Q: What does DFT-PBE give for Sn₂PtBaAs in I4mm?
A: The density is 8.24 g/cm³, the energy above competing phases is 21 meV/atom, the cohesive energy is 4.04 eV/atom and the states at Fermi level is 0.25 per eV per atom.

Q: What does DFT (r2SCAN) give for HgTl₂GeS₄ in Pmn2₁?
A: The energy of formation is -0.39 eV per atom.

Task: estimate the DFT (r2SCAN) result for KAu in P63/mmc.
Answer: energy of formation -0.22 eV per atom

Task: estimate the DFT (r2SCAN) result for Lu2Ni3P4 in P-4m2.
Answer: calculated band gap 0.00 eV

Task: estimate the hybrid DFT (HSE06) result for ScTeI in Pmmn.
Answer: calculated least direct gap 1.37 eV

Task: estimate the HSEsol result for AgS in Cmce.
Answer: volume 20.9 Å³ per atom

Q: What does DFT (r2SCAN) give for Ru₂Lu₇Te₂ in Imm2?
A: The volume is 24.8 Å³ per atom.

Task: estimate the DFT-PBE result for YbO in Fm-3m (no spin).
Answer: density 11.23 g/cm³, cohesive energy 5.24 eV/atom and states at Fermi level 0.59 per eV per atom

Task: estimate the DFT (r2SCAN) result for GaFeMn₆Si₂ in I4/m.
Answer: density 6.96 g/cm³, cohesive energy 3.83 eV/atom and states at Fermi level 0.29 per eV per atom

Task: estimate the DFT (r2SCAN) result for Co₇Fe₅Si₈ in Pm.
Answer: net moment 0.75 μB per atom

Q: What does DFT (r2SCAN) give for NaSr2LaTe4 in P4/nmm?
A: The density is 4.86 g/cm³ and the cohesive energy is 4.02 eV/atom.

Task: estimate the DFT-PBE result for Al₄PtRhLi in P4/mmm.
Answer: density 6.37 g/cm³, cohesive energy 4.57 eV/atom and states at Fermi level 0.40 per eV per atom

Task: estimate the r2SCAN+rVV10 result for AlPb₂Br₇ in P31m.
Answer: energy of formation -1.08 eV per atom

Q: What does DFT (r2SCAN) give for Th3CoIr2Ga3 in P-62m (no spin)?
A: The density is 12.44 g/cm³, the cohesive energy is 5.85 eV/atom and the states at Fermi level is 0.59 per eV per atom.

Q: What does r2SCAN+rVV10 give for NiLaSrO₄ in I4mm?
A: The density is 6.48 g/cm³, the energy above competing phases is -11 meV/atom, the cohesive energy is 5.93 eV/atom and the states at Fermi level is 0.12 per eV per atom.

Task: estimate the DFT (r2SCAN) result for Li2CrMn3As3 in C2/m.
Answer: volume 18.0 Å³ per atom

Task: estimate the DFT (r2SCAN) result for CoZr₂S in P2₁/m (spin-unpolarized).
Answer: energy of formation -0.95 eV per atom

Q: What does hybrid DFT (HSE06) give for RbCuHgS2 in I-4m2?
A: The calculated least direct gap is 1.58 eV.

Task: estimate the hybrid DFT (HSE06) result for RuSb₂Te in P1̄.
Answer: calculated least direct gap 0.57 eV
Measurements on RuSb2Te (skutterudite, Im-3) find a band gap of 1.2 eV.

Q: What does DFT (r2SCAN) give for MnNb4N5 in R-3m?
A: The calculated band gap is 0.00 eV.

Task: estimate the r2SCAN+D4 result for Sb(NH3)Cl7 in P1.
Answer: net moment 0.00 μB per atom

Q: What does DFT-PBE give for AgCs₃O in P6₃/mmc?
A: The net moment is 0.00 μB per atom.

Task: estimate the rev-vdW-DF2 result for ScOBr in Pmmn.
Answer: net moment 0.00 μB per atom

Task: estimate the hybrid DFT (HSE06) result for zinc-blende LiI in F4̄3m.
Answer: calculated least direct gap 5.47 eV
In experiments on LiI (Fm-3m), the optical gap is 5.94 eV (lowest exciton peak).